1. Sc₂CF₂ (R-3m, No. 166), +2.25% biaxial strain in the (0001) plane, other dimensions held: PET-MAD-S 1.6+D3(BJ) (machine-learned potential) energy relative to the unstrained cell 11.61 meV/atom, mean in-plane stress, positive in tension 6.121 GPa
2. Nb₃C₂ (R3m, No. 160): r²SCAN density of states within about 0.2 eV of the Fermi level 0.483 states/eV per atom, Drude plasma energy (mean over directions) 4.394 eV, Drude plasma energy (in the basal plane) 4.672 eV, Drude plasma energy (along c) 3.780 eV, resistivity times mean free path, ρλ (mean over directions) 12.37 10⁻¹⁶ Ω m², resistivity times mean free path, ρλ (in the basal plane) 11.08 10⁻¹⁶ Ω m²
3. W₂VS₅Te (Cm, No. 8): r²SCAN+D3(BJ) formation energy -0.86 eV per atom
4. Re₃Al₂Si₄ (C2, No. 5): GGA-PBEsol elastic Debye temperature 504.1 K
5. CsNaGe₂H₆ (Pm, No. 6): HSE calculated band gap 3.08 eV
6. SiC (I2₁2₁2₁, No. 24), at 5 GPa: r²SCAN lattice constant a 4.334 Å, lattice constant b 4.437 Å, lattice constant c 8.907 Å, density 3.110 g/cm³, mean distance to the nearest neighbour 1.785 Å, shortest distance from C to its first shell of neighbours 1.616 Å [measured: SiC (hexagonal, P63mc) at ambient pressure: density 3.21 g/cm³ (293 K)]
7. Ti3MoAl2 (P-3m1): PET-OMat-S (machine-learned potential) elastic constant C44 46.25 GPa, Poisson's ratio (Hill average) 0.332, longitudinal speed of sound in a polycrystal 6.302 km/s, transverse speed of sound in a polycrystal 3.161 km/s, elastic Debye temperature 417.9 K
8. W₂SO₅ (P4mm, No. 99), +1% biaxial strain in the (110) plane: MACE-MPA-0 (machine-learned potential) (remark: doubtful: it relaxed to a cell whose proportions differ from the given one's by over 8%) volume 23.1 Å³ per atom
9. LaRuCoAs₂ (I-4m2, No. 119), on the lattice of SrRuCoAs2: HSE calculated band gap 0.00 eV
10. MgGa2GeN4 (I-42m): PET-MAD-S 1.6 (machine-learned potential) volume 11.5 Å³ per atom
11. MgPt2In (I4/mmm), +3% biaxial strain in the (001) plane: r²SCAN density of states within about 0.2 eV of the Fermi level 0.433 states/eV per atom, mean Fermi velocity 7.064 10⁵ m/s, energy relative to the unstrained cell 12.82 meV/atom, mean in-plane stress, positive in tension 2.796 GPa
12. HfZnIn (P6₃/mmc, No. 194): GGA-PBEsol formation energy -0.19 eV per atom
13. SnInBiSe (P3m1): PET-OMAD-S+D3(BJ) (machine-learned potential) formation energy -0.14 eV per atom
14. LiScI₄ (P2/m, No. 10): r²SCAN+D3(BJ) volume 34.4 Å³ per atom
15. SnGeO₄ (I-4m2, No. 119), at 15 GPa: DSH calculated band gap 5.28 eV
16. La2NiRhGe6 (Amm2): MACE-MPA-0 (machine-learned potential) volume 19.7 Å³ per atom
17. chalcopyrite AgGaS₂ (I-42d, No. 122), +1.2% uniaxial strain along [110]: MACE-MPA-0 (machine-learned potential) (remark: without LO-TO splitting) highest zone-center phonon frequency 325 cm⁻¹ [measured: unstrained AgGaS2 (I-42d): highest zone-centre phonon 368.3 cm⁻¹ (E(TO) mode)]
18. Hf3Ag (P4/mmm): PET-OMat-S (machine-learned potential) volume 21.0 Å³ per atom
19. AgGaSO5 (C2/c): r²SCAN+D3(BJ)-ATM mean electronic relative permittivity 3.340, long-wavelength refractive index (mean over directions) 1.827
20. Sr3TiAl2O9 (P-3m1), -0.5% biaxial strain in the (0001) plane: MACE-MPA-0 (machine-learned potential) (remark: without LO-TO splitting) highest zone-center phonon frequency 681 cm⁻¹
21. AgYScAl (F-43m, No. 216): HSE density of states within about 0.2 eV of the Fermi level 0.486 states/eV per atom, mean Fermi velocity 4.305 10⁵ m/s, shear modulus (Hill average) 37.91 GPa, Young's modulus (Hill average) 97.17 GPa, elastic constant C11 105.5 GPa, elastic constant C12 58.43 GPa
22. Nb₂Ga₅Pd (C222, No. 21): r²SCAN density of states within about 0.4 eV of the Fermi level 0.478 states/eV per atom, highest zone-centre vibration of the computed cell 274.6 cm⁻¹, energy of mixing from NbPd3 and NbGa3 in the I4/mmm structure 15.26 meV/atom
23. BiNbO₄ (Pbcn, No. 60): GGA-PBEsol mean electron effective mass 1.20 electron masses
24. CoB (Pnma, No. 62), +1.6% biaxial strain in the (001) plane, other dimensions held: MACE-MPA-0 (machine-learned potential) energy relative to the unstrained cell 7.682 meV/atom, mean in-plane stress, positive in tension 9.606 GPa